GGA-PBEsol gives CoAl₂ (No. 225) (with the lattice vectors of PtAl₂) a net magnetic moment μ of 0.00 μ_B/atom.

GGA-PBEsol gives InMnGaF₆ (No. 149) ((0001)-plane biaxial strain: +1.5%) a net magnetic moment μ of 0.56 μ_B/atom.

TASK gives Cu2FeI4 (I-42m) a net magnetic moment μ of 0.00 μ_B/atom.

GGA-PBEsol predicts that Co₄Pt₅ (No. 139) has a net magnetic moment μ of 1.02 μ_B/atom.

r2SCAN meta-GGA gives YMn₂SnSi (No. 63) a net magnetic moment μ of 1.46 μ_B/atom.

HSE06 hybrid DFT predicts that HfFe4Pd (F-43m) has a net magnetic moment μ of 1.73 μ_B/atom.

DFT-LDA gives CoPt₂Ni (No. 2) a net magnetic moment μ of 0.77 μ_B/atom.

optB88-vdW gives Co2Fe3 (C2/m) (+1.2% biaxial strain in the (001) plane) a net magnetic moment μ of 2.24 μ_B/atom.

GGA-PBEsol predicts that spinel copper(II) gallate has a net magnetic moment μ of 0.14 μ_B/atom.

r2SCAN+D3(BJ) predicts that α-oxygen (external pressure of 1.5 GPa) has a net magnetic moment μ of 1.00 μ_B/atom.

PBEsol+SOC predicts that tetragonal Heusler Rh₂CoSb has a net magnetic moment μ of 0.51 μ_B/atom. Experimentally, it has a saturation moment per atom of 0.65 μB (tetragonal D0_22 Heusler, single crystal, 2 K, magnetometry).

GGA-PBEsol predicts that CoNi₅ (No. 123) (uniaxially strained by +1.6% along [110]) has a net magnetic moment μ of 0.79 μ_B/atom.

r2SCAN meta-GGA predicts that TiSn (No. 191) has a net magnetic moment μ of 0.41 μ_B/atom.

MGGAC predicts that orthorhombic copper germanate (remark: not the ground state) has a net magnetic moment μ of 0.20 μ_B/atom.

HSEsol gives Dy₂ScInO (No. 123) a net magnetic moment μ of 2.17 μ_B/atom.

PBEsol+SOC gives PtNi₅ (No. 187) (+1.5% (0001) biaxial strain, out-of-plane dimension fixed) a net magnetic moment μ of 0.61 μ_B/atom.